Ag2Al2Se3Te [C2] (-3% biaxial strain in the (001) plane) was studied in DFT-LDA, where its calculated minimum vertical band gap equals 1.229 eV.
Within MS2, RbLiMgSe2 [I-4m2, tetragonal] is found to have a calculated minimum vertical band gap of 3.365 eV.
Within RS-DDH, BaTeWO6 [P3, trigonal] is found to have a calculated minimum vertical band gap of 5.043 eV.
Within r2SCAN meta-GGA, AgCuCdSnTe4 [I-4, tetragonal] (remark: doubtful: the gap is so narrow that the bands may be crossed or inverted) is found to have a calculated minimum vertical band gap of 0.109 eV.
Within HSE06 hybrid DFT, strontium orthoplumbate [I4/mmm, tetragonal] is found to have a calculated minimum vertical band gap of 3.291 eV. Measurements on Sr2PbO4 (orthorhombic Pbam) find a band gap of 1.75 eV (powder, 300 K, UV-Vis diffuse reflectance).
Within HISS, NbSe2I2 [C2/m] is found to have a calculated minimum vertical band gap of 2.248 eV.
Within DFT-LDA, silver metagermanate [Cc, monoclinic] is found to have a calculated minimum vertical band gap of 0.613 eV.
aluminium monoxycarbide [I-42d, tetragonal] (uniaxial ε_[100] = +2%, ε⊥ = 0) was studied in HSE06 hybrid DFT, where its calculated minimum vertical band gap equals 3.274 eV.